{"formula": "ScMgCu", "sg": "P-62m", "xc": "r2SCAN meta-GGA", "bulk modulus K [GPa]": 73}
{"formula": "rhombohedral Ag3LaS3", "sg": "R-3", "xc": "r2SCAN meta-GGA", "bulk modulus K [GPa]": 59}
{"formula": "monoclinic NbTi", "sg": "P2_1/m", "xc": "r2SCAN meta-GGA", "bulk modulus K [GPa]": 126}
{"formula": "monoclinic Ge2Ir2NbV", "sg": "Pm", "xc": "r2SCAN meta-GGA", "bulk modulus K [GPa]": 204}
{"formula": "monoclinic As2AuSc6Se3", "sg": "C2/m", "xc": "r2SCAN meta-GGA", "bulk modulus K [GPa]": 86}
{"formula": "cubic Mo2TaW", "sg": "Fm-3m", "xc": "r2SCAN meta-GGA", "bulk modulus K [GPa]": 270}
{"formula": "orthorhombic La3Ni4Y", "sg": "Pmm2", "xc": "r2SCAN meta-GGA", "bulk modulus K [GPa]": 59}
{"formula": "triclinic AgNpO5Se", "sg": "P-1", "xc": "r2SCAN meta-GGA", "bulk modulus K [GPa]": 61}
{"formula": "scheelite O4SmV", "xc": "r2SCAN meta-GGA", "bulk modulus K [GPa]": 152, "experiment": "bulk modulus 133 GPa (powder, high-pressure XRD in methanol-ethanol-water)"}
{"formula": "Ca3ScPt4", "sg": "P4/mmm", "xc": "r2SCAN meta-GGA", "bulk modulus K [GPa]": 88}
{"formula": "tetragonal LuSbZr", "sg": "I4/mmm", "xc": "r2SCAN meta-GGA", "bulk modulus K [GPa]": 86}
{"formula": "triclinic CaGa2O12Se4", "sg": "P-1", "xc": "r2SCAN meta-GGA", "bulk modulus K [GPa]": 64}
{"formula": "orthorhombic FeI3Tl", "sg": "Pnma", "xc": "r2SCAN+U+rVV10", "bulk modulus K [GPa]": 24}
{"formula": "tetragonal MoNb6Ru", "sg": "I4/mmm", "xc": "r2SCAN meta-GGA", "bulk modulus K [GPa]": 206}
{"formula": "Sc5Al", "sg": "Cmmm", "xc": "r2SCAN meta-GGA", "bulk modulus K [GPa]": 62}
{"formula": "trigonal FeMnV", "sg": "P3m1", "xc": "r2SCAN meta-GGA", "bulk modulus K [GPa]": 117}
{"formula": "HoTl3", "sg": "Pm-3m", "xc": "r2SCAN meta-GGA", "bulk modulus K [GPa]": 56}
{"formula": "monoclinic ordered Y3SbTe0.5Se1.5", "sg": "C2/m", "xc": "r2SCAN+rVV10", "bulk modulus K [GPa]": 75}
{"formula": "cubic Al3LaMn", "sg": "Pm-3m", "xc": "r2SCAN meta-GGA", "bulk modulus K [GPa]": 67}
{"formula": "La6PtP2Se3", "sg": "C2/m", "xc": "r2SCAN+rVV10", "bulk modulus K [GPa]": 72}
{"formula": "BaCa3Ir", "sg": "Pm-3m", "xc": "r2SCAN meta-GGA", "bulk modulus K [GPa]": 31}
{"formula": "orthorhombic AuBa2GeSi2", "sg": "Fmmm", "xc": "r2SCAN meta-GGA", "bulk modulus K [GPa]": 59}
{"formula": "BaPdAs", "sg": "P213", "xc": "r2SCAN+rVV10", "bulk modulus K [GPa]": 68}
{"formula": "cubic LiMgPdSn", "sg": "F-43m", "xc": "r2SCAN meta-GGA", "bulk modulus K [GPa]": 83}
{"formula": "LaIr2Sn2", "sg": "P21/m", "xc": "r2SCAN meta-GGA", "bulk modulus K [GPa]": 126}
{"formula": "orthorhombic Al2Au2Pd", "sg": "Cmc2_1", "xc": "r2SCAN meta-GGA", "bulk modulus K [GPa]": 136}
{"formula": "monoclinic Ba2F2O9Ti4", "sg": "C2/m", "xc": "r2SCAN meta-GGA", "bulk modulus K [GPa]": 136}
{"formula": "trigonal Bi2Pb2STe4", "sg": "P-3m1", "xc": "r2SCAN+rVV10", "bulk modulus K [GPa]": 35}
{"formula": "orthorhombic H2O4Se", "sg": "P2_12_12_1", "xc": "r2SCAN+rVV10", "bulk modulus K [GPa]": 20}
{"formula": "tetragonal AgAuCaSi2", "sg": "I-4m2", "xc": "r2SCAN meta-GGA", "bulk modulus K [GPa]": 96}
{"formula": "Sn3Ge2Te6", "sg": "R-3m", "xc": "r2SCAN+rVV10", "bulk modulus K [GPa]": 37}
{"formula": "monoclinic Ag2BaGeS2Se2", "sg": "C2", "xc": "r2SCAN+rVV10", "bulk modulus K [GPa]": 43}